1. CaC2-type GdC$_{2}$: PBE0 (remark: in its own antiferromagnetic order) magnetic moment 0.00 Bohr magnetons per atom
2. Ba3ThSe7 (space group Imm2): revPBE computed energy band gap 1.05 eV
3. γ-TiAl: r2SCAN+rVV10 energy of cohesion 4.77 eV per atom [experimental value: TiAl (L1_0, P4/mmm): cohesive energy = 4.51 eV per atom]
4. MoI$_{2}$ (space group No. 64): revPBE+D3 E$_{form}$ -0.24 eV per atom [experimental value: formation enthalpy = -105 kJ/mol]
5. CuP$_{2}$ (space group No. 14): r2SCAN+D4 E$_{form}$ -0.17 eV per atom [experimental value: formation enthalpy = -121 kJ/mol, or -0.418 eV/atom (298.15 K)]
6. alpha-Fe$_{2}$O$_{3}$: AM05 G$_{iso}$ 74.8 GPa, polycrystalline Young's modulus E 196 GPa, isotropic transverse contraction ratio 0.307, elastic tensor component C$_{11}$ 278 GPa, elastic tensor component C$_{12}$ 123 GPa, elastic tensor component C$_{13}$ 111 GPa [experimental value: shear modulus = 91 GPa, Young's modulus = 275 GPa (hematite), Poisson's ratio = 0.318 (hematite, sample density 5.007 g/cm3, from sound velocities), C11 = 355.9 GPa (single crystal, 298 K, ultrasonic)]
7. rhombohedral KIO$_{3}$: r2SCAN+D4 a 6.218 angstrom, lattice parameter c 7.849 angstrom
8. Bi3(TeO6)(BO3) (space group P63), on the r2SCAN structure: G0W0@PBE computed minimum vertical gap between the valence and conduction bands 4.39 eV